hexagonal CsAs₄O₆I (P6/mmm, #191)
functional: HSE06+D3
computed direct gap E_g^dir: 4.20 eV
volumetric mass density: 4.74 g/cm³
E_hull (compound itself excluded from the hull): -50 meV/atom

orthorhombic MoO₃ (Ima2, #46)
functional: hybrid DFT (HSE06)
computed direct gap E_g^dir: 3.22 eV
experiment: MoO3 (orthorhombic alpha-MoO3, Pnma): smallest direct gap = 3.2 eV (nanostructure, diffuse reflectance spectroscopy)

TlCuSiTe4 (I-4)
functional: hybrid DFT (HSE06)
computed direct gap E_g^dir: 0.79 eV

AgLuS2 (I41md)
functional: hybrid DFT (HSE06)
computed direct gap E_g^dir: 3.21 eV

delafossite-type CuTaN₂
functional: hybrid DFT (HSE06)
computed direct gap E_g^dir: 1.73 eV

RbK3S4 (C2)
functional: hybrid DFT (HSE06)
computed direct gap E_g^dir: 3.24 eV

rhombohedral La₂SnI₂ (R3̄m, #166)
functional: vdW-DF3-opt2
computed direct gap E_g^dir: 0.32 eV

K2NiF4-type Rb₂ZnF₄
functional: hybrid DFT (HSE06)
computed direct gap E_g^dir: 7.95 eV

trigonal NaPbIO₆ (P312, #149)
functional: HSE06+D3
computed direct gap E_g^dir: 3.37 eV
volumetric mass density: 6.12 g/cm³
E_hull (compound itself excluded from the hull): 72 meV/atom

Th3N2S2F2 (I-4m2)
functional: hybrid DFT (HSE06)
computed direct gap E_g^dir: 2.27 eV

tetragonal BiOCl (P4/nmm)
functional: HSE06+D3
computed direct gap E_g^dir: 4.19 eV
volumetric mass density: 8.03 g/cm³
E_hull (compound itself excluded from the hull): -121 meV/atom
experiment: smallest direct gap = 3.5 eV (298 K, optical absorption), density = 7.72 g/cm³ (tetragonal, 298 K)

monoclinic BaP₃ (C2/m, #12)
functional: hybrid DFT (HSE06)
computed direct gap E_g^dir: 1.29 eV

anti-CdCl2-type Cs₂O (R3̄m, #166)
functional: hybrid DFT (HSE06)
computed direct gap E_g^dir: 2.92 eV
experiment: smallest direct gap = 2.2 eV (powder, 4.2 K, optical absorption)

monoclinic Sr₃H₂(BH₄)₂F₂ (C2/m, #12)
functional: DFT (r2SCAN)
computed direct gap E_g^dir: 3.61 eV

orthorhombic Sr₂Al₂O₅ (Ima2, #46)
functional: DFT (r2SCAN)
computed direct gap E_g^dir: 3.57 eV

Cs3GaSe3 (P21/c)
functional: hybrid DFT (HSE06)
computed direct gap E_g^dir: 3.34 eV

tetragonal ZrSiO₄ (I4₁/amd, #141)
functional: DFT (r2SCAN)
computed direct gap E_g^dir: 5.46 eV

triclinic WS₃Cl (P1̄, #2)
functional: hybrid DFT (HSE06)
computed direct gap E_g^dir: 1.53 eV

orthorhombic KSnF₃ (Pnma, #62)
functional: hybrid DFT (HSE06)
computed direct gap E_g^dir: 5.19 eV

orthorhombic CsKS₃ (Cmc2₁, #36)
functional: hybrid DFT (HSE06)
computed direct gap E_g^dir: 2.63 eV

tetragonal KCuH₂ (I4̄2d, #122)
functional: hybrid DFT (HSE06)
computed direct gap E_g^dir: 3.92 eV
volumetric mass density: 3.16 g/cm³
E_hull (compound itself excluded from the hull): 46 meV/atom

trigonal BaCd₂P₂ (P3̄m1, #164)
functional: hybrid DFT (HSE06)
computed direct gap E_g^dir: 1.54 eV
experiment: band gap = 1.46 eV (powder, photoluminescence)

brannerite CdV₂O₆
functional: hybrid DFT (HSE06)
computed direct gap E_g^dir: 3.68 eV

Zr2ON2 (Ibca)
functional: DFT (r2SCAN)
computed direct gap E_g^dir: 2.17 eV

Rb2NaNO4 (P21/m)
functional: hybrid DFT (HSE06)
computed direct gap E_g^dir: 5.82 eV

rutile SnO₂
functional: hybrid DFT (HSE06)
computed direct gap E_g^dir: 2.84 eV
bandgap calculated with spin–orbit coupling (SOC): 2.85 eV
experiment: band gap = 3.5 eV (n-type electrode), band gap = 3.6 eV (300 K, optical)

hexagonal Sr₃BN₃ (P6₃/m, #176)
functional: hybrid DFT (HSE06)
computed direct gap E_g^dir: 1.52 eV

KErTe2 (R-3m)
functional: hybrid DFT (HSE06)
remark: 4f levels left out
computed direct gap E_g^dir: 3.10 eV

GaAlO3 (Pna21)
functional: hybrid DFT (HSE06)
computed direct gap E_g^dir: 5.46 eV
experiment: GaAlO3 (alloy, R-3c): band gap = 6.45 eV (film, XPS energy-loss onset)

hexagonal CsCaP (P6₃/mmc, #194)
functional: hybrid DFT (HSE06)
computed direct gap E_g^dir: 1.07 eV

cubic TaReO₆ (Fm3̄m, #225)
functional: hybrid DFT (HSE06)
computed direct gap E_g^dir: 1.60 eV

hexagonal NeArAs₄O₆ (P6/mmm, #191)
functional: hybrid DFT (HSE06)
computed direct gap E_g^dir: 4.66 eV